Formula, Space group, observed, Functional, Result
orthorhombic KClO₄, -, "a = 8.82 Å (oP24, on the paper's own axes)", PBE, unit-cell parameter a 9.095 Å; b lattice parameter 5.824 Å; c-axis lattice parameter 7.455 Å
hexagonal Laves phase Fe₂Nb, -, "a = 4.837, c = 7.885 Å (MgZn2 type, X-ray diffraction)", AM05, unit-cell parameter a 4.699 Å; c-axis lattice parameter 7.720 Å
tetragonal BiOCl, No. 129, "a = 3.883, c = 7.347 Å (tetragonal)", r²SCAN+rVV10, unit-cell parameter a 3.887 Å; c-axis lattice parameter 7.377 Å
GaTi₂, No. 194, "a = 4.51, c = 5.5 Å (diffraction)", rev-vdW-DF2, unit-cell parameter a 4.504 Å; c-axis lattice parameter 5.414 Å